Computed values

[GAM] FeNi9Zn2 (P4/mmm), -2% biaxial strain in the (001) plane: DOS near E_F (about ±0.4 eV) = 0.998 states/eV per atom, spin polarisation near the Fermi level = -56.22 %, maximum spin magnetic moment on a single atom = 2.979 μB
[DFT (PBEsol)] Cu2SrPF8 (P-1, triclinic): DOS near E_F (about ±0.4 eV) = 0.306 states/eV per atom
[r2SCAN+D3(BJ)] C14H10N4Se4 (P-1, triclinic): DOS near E_F (about ±0.4 eV) = 0.125 states/eV per atom
[HSE06 hybrid DFT] AlGaIn4N3As3 (Cm, monoclinic), at a pressure of 10 GPa: DOS near E_F (about ±0.4 eV) = 0.096 states/eV per atom
[DFT (PBEsol)] Cu4O3 (I41/amd), +1.5% uniaxial strain along [100], other dimensions held: DOS near E_F (about ±0.4 eV) = 0.449 states/eV per atom, spin polarisation near the Fermi level = 3.30 %, maximum spin magnetic moment on a single atom = 0.286 μB [lab value: unstrained Cu4O3 (I41/amd): ordered moment = 0.46 μB (single crystal, for Cu, single-crystal neutron diffraction)]
[HSE06 hybrid DFT] Hf4S6SeTe (P3m1, trigonal): DOS near E_F (about ±0.4 eV) = 0.159 states/eV per atom
[r2SCAN meta-GGA] TaGe2 (Pnma): DOS near E_F (about ±0.4 eV) = 0.433 states/eV per atom, Voigt–Reuss–Hill shear modulus = 103.2 GPa, aggregate Young's modulus Y (VRH) = 253.0 GPa, ν_H = 0.226, speed of sound (longitudinal, polycrystalline) = 5.213 km/s, transverse elastic wave velocity in the polycrystal = 3.103 km/s
[r2SCAN+D3(BJ)] C18H10Cl2Sb2O4 (P2_1/c, monoclinic): DOS near E_F (about ±0.4 eV) = 0.056 states/eV per atom
[SOGGA11] Au3Ni3Mo2 (Pmmn, orthorhombic): DOS near E_F (about ±0.4 eV) = 1.123 states/eV per atom
[DFT (PBEsol)] PdUSb2 (P4/nmm, tetragonal), biaxial ε_∥ = +2%, (001) plane: DOS near E_F (about ±0.4 eV) = 1.821 states/eV per atom, maximum spin magnetic moment on a single atom = 1.851 μB, strain energy E_s = 7.840 meV atom⁻¹, mean in-plane stress (negative in compression) = 2.734 GPa
[WC] hcp Fe (P63/mmc), spins 120° spiral: DOS near E_F (about ±0.4 eV) = 1.243 states/eV per atom, maximum spin magnetic moment on a single atom = 0.080 μB [lab value: Fe (γ (fcc)): ordered moment = 0.7 μB (for Fe, precipitates in fcc copper, 1.5-4.6 K, neutron diffraction)]
[r2SCAN meta-GGA] W4VGe3 (I4/mcm, tetragonal), biaxial ε_∥ = -0.75%, (001) plane (remark: doubtful: the average over energy may be far from the value at the Fermi level itself, and can even change the other way): DOS near E_F (about ±0.4 eV) = 0.497 states/eV per atom
[HSE06+D3(BJ)] NbW3Se8 (P-6m2, hexagonal): DOS near E_F (about ±0.4 eV) = 0.171 states/eV per atom
[DFT (PBEsol)] Ti8SiC3 (R-3m, rhombohedral), biaxial ε_∥ = +2.4%, (10-10) plane: DOS near E_F (about ±0.4 eV) = 0.732 states/eV per atom, strain energy E_s = 10.16 meV atom⁻¹, mean in-plane stress (negative in compression) = 4.610 GPa
[r2SCAN meta-GGA] Fe3CoN4 (Pmm2, orthorhombic): DOS near E_F (about ±0.4 eV) = 0.523 states/eV per atom, energy difference ΔE with respect to the Pc ordered configuration = -0.516 meV atom⁻¹
[optB88-vdW] Ta2Hf2SSe7 (P3m1, trigonal): DOS near E_F (about ±0.4 eV) = 0.368 states/eV per atom
[r2SCAN meta-GGA] Zr2V4TaMoGe4 (I4mm), on the lattice of Zr2Ti4TaMoGe4: DOS near E_F (about ±0.4 eV) = 0.544 states/eV per atom, Voigt–Reuss–Hill shear modulus = 65.46 GPa, aggregate Young's modulus Y (VRH) = 168.9 GPa, elastic tensor component C11 = 305.6 GPa, elastic tensor component C12 = 26.62 GPa, elastic tensor component C13 = 69.51 GPa
[r2SCAN+rVV10] Sn3InNb2 (Fdd2, orthorhombic): DOS near E_F (about ±0.4 eV) = 0.464 states/eV per atom
[DFT (PBEsol)] Fe2CoNi9 (P4/mmm): DOS near E_F (about ±0.4 eV) = 1.093 states/eV per atom, spin polarisation near the Fermi level = -66.34 %, maximum spin magnetic moment on a single atom = 2.780 μB, E_MCA (positive: easy axis, negative: easy plane) = -0.037 meV atom⁻¹, magnetocrystalline anisotropy energy density (positive for an easy axis) = -0.558 MJ/m³, orbital contribution to the magnetic moment of the most magnetic element = 0.053 μB
[DFT-LDA] TaZr3C2 (C2/m, monoclinic): DOS near E_F (about ±0.4 eV) = 0.589 states/eV per atom
[DFT (PBEsol)] Al6PdCo5 (Cmmm, orthorhombic), +1% strain applied along the [010] axis: DOS near E_F (about ±0.4 eV) = 0.524 states/eV per atom, spin polarisation near the Fermi level = 15.81 %, maximum spin magnetic moment on a single atom = 0.302 μB, strain energy E_s = 0.534 meV atom⁻¹, σ (uniaxial, tension positive) = 1.742 GPa
[PBEsol+SOC] TaVSn2Se8 (P-1): DOS near E_F (about ±0.4 eV) = 0.460 states/eV per atom, maximum spin magnetic moment on a single atom = 1.397 μB, largest orbital moment magnitude on any atom = 0.025 μB
[DFT-LDA] Nb7Co6 (R-3m), +1.5% uniaxial strain along [11-20]: DOS near E_F (about ±0.4 eV) = 1.103 states/eV per atom
[BEEF-vdW] PbGaMg4 (Imma, orthorhombic): DOS near E_F (about ±0.4 eV) = 0.350 states/eV per atom
[rev-vdW-DF2] ZrPt3Se5Te3 (P3m1), +1.5% shear strain between [11-20] and [1-100]: DOS near E_F (about ±0.4 eV) = 0.347 states/eV per atom, strain energy E_s = 0.742 meV atom⁻¹, τ_shear = 0.701 GPa
[r2SCAN meta-GGA] Sn2Pd7InAu2 (Cm, monoclinic), at a pressure of 5 GPa: DOS near E_F (about ±0.4 eV) = 0.382 states/eV per atom
[AM05] ordered Mo0.5W0.5Al5 (P312, trigonal): DOS near E_F (about ±0.4 eV) = 0.190 states/eV per atom
[rev-vdW-DF2] VS2 (P63/mmc): DOS near E_F (about ±0.4 eV) = 0.680 states/eV per atom
[BLYP] Co7Cu5 (P3m1, trigonal): DOS near E_F (about ±0.4 eV) = 0.848 states/eV per atom, spin polarisation near the Fermi level = -49.56 %, maximum spin magnetic moment on a single atom = 1.552 μB
[r2SCAN meta-GGA] In5AgY6 (Cmmm, orthorhombic), +0.8% strain applied along the [001] axis: DOS near E_F (about ±0.4 eV) = 0.573 states/eV per atom
[r2SCAN+rVV10] PtTe2O6F2 (P-3, trigonal): DOS near E_F (about ±0.4 eV) = 0.416 states/eV per atom
[PBEsol+SOC] Ru2PuSi2 (Fmmm, orthorhombic), biaxial ε_∥ = +1.2%, (001) plane (remark: not the ground state): DOS near E_F (about ±0.4 eV) = 1.456 states/eV per atom, maximum spin magnetic moment on a single atom = 4.390 μB, largest orbital moment magnitude on any atom = 2.727 μB